Computed values

Crystal, Space group, System, measured, Method, Remark, Volume [A^3/atom]
Mn3Te4, "R-3m, rhombohedral", -, -, rev-vdW-DF2, -, 22.4
Ga9Fe2Ho3, "C2/m, monoclinic", -, -, DFT-PBE, -, 17.5
ordered CdS0.5Se0.5, "P3m1, trigonal", -, -, PET-OMat-S (machine-learned potential), -, 28.0
bismuth orthotantalate, "I41/amd, tetragonal", -, BiTaO4 (Pnna): volume = 13.72 Å³/atom (diffraction), PW91, -, 16.2
NiVSi, "F-43m, cubic", -, -, DFT-PBE, -, 13.7
cubic spinel cadmium dichromium tetraoxide, -, no spin, CdCr2O4 (Fd-3m): volume = 11.34 Å³/atom (diffraction), DFT-PBEsol, -, 10.9
TiNb2Sr3O9, "P-3m1, trigonal", -0.75% uniaxial strain along [0001], -, DFT-PBEsol, -, 12.6
MgI2, P63mc, -, "MgI2 (P-3m1): volume = 34.18 Å³/atom (150 K, diffraction)", PBEsol+D3, -, 33.3
ZrMoN2, P-6m2, -, -, TPSS, -, 12.9
Ga2RhLi, "Fm-3m, cubic", -, volume = 13.55 Å³/atom (diffraction), DFT (LDA), -, 13.2
Al11W2Ti3, "P4mm, tetragonal", -2.4% uniaxial strain along [110], -, DFT-PBEsol, -, 14.9
ordered Zn0.5Hg0.5S0.5Te0.25Se0.25, "Pm, monoclinic", -1.5% biaxial strain in the (001) plane, -, Stillinger-Weber (force field), -, 24.9
BaSrTi2O6, I4mm, -, -, rigid-ion Morse (force field), doubtful, 12.5
Bi3Sr5, "P63/mcm, hexagonal", -, -, PET-OMAD-S (machine-learned potential), -, 37.2
TaNiCoSi, "P4mm, tetragonal", -, -, DFT (LDA), -, 12.1
ordered Ga0.6Al0.4Sb, "R3m, rhombohedral", +1.5% uniaxial strain along [11-20], -, DFT-PBE, -, 30.4
NiCoGeSi, "Pmn21, orthorhombic", -, -, SevenNet-0 (machine-learned potential), -, 12.6
ordered In0.5Ga0.5P0.5Sb0.5, "R3m, rhombohedral", -, -, PBE+D3(BJ), -, 27.4
MgScS2I, I-4m2, -0.75% biaxial strain in the (001) plane, -, BLYP, -, 28.2
NiMn5P4, "Cmc21, orthorhombic", -, -, DFT-PBE, -, 11.8
In3AlO6, R3, +1% biaxial strain in the (11-20) plane, -, DFT-r2SCAN, -, 11.7
PdCo, "Fd-3m, cubic", -, -, PET-OMat-S (machine-learned potential), -, 13.4
MoFeB, Fmmm, +3% biaxial strain in the (001) plane, -, SevenNet-0 (machine-learned potential), -, 11.3
Sn2CO2, "I-4m2, tetragonal", at 1.5 GPa, -, SevenNet-l3i5 (machine-learned potential), -, 15.0
ordered Cd0.5Mg0.25Zn0.25Te, "Ama2, orthorhombic", -, -, PET-OMat-S (machine-learned potential), -, 34.1
NbTaO5, "Pmn21, orthorhombic", +1.5% biaxial strain in the (001) plane, -, PET-OMat-S (machine-learned potential), -, 14.6
SnHfO4, "Cmmm, orthorhombic", -, -, SevenNet-l3i5 (machine-learned potential), -, 12.7
ordered Cd0.5Zn0.5O, "P-4m2, tetragonal", -0.75% uniaxial strain along [100], -, revPBE+D3, -, 14.6
Zn2Nb, "Fd-3m, cubic", -, Zn2Nb (P63/mmc): volume = 15.02 Å³/atom (diffraction), DFT-PBE, -, 15.2
B2 AlCo, Pm-3m, -, -, DFT-PBE, -, 11.6
CrZrN2, "P4/mmm, tetragonal", -, -, MS2, -, 10.7
ordered Ga0.5Al0.5Sb, "Cm, monoclinic", -, -, DFT-r2SCAN, -, 29.2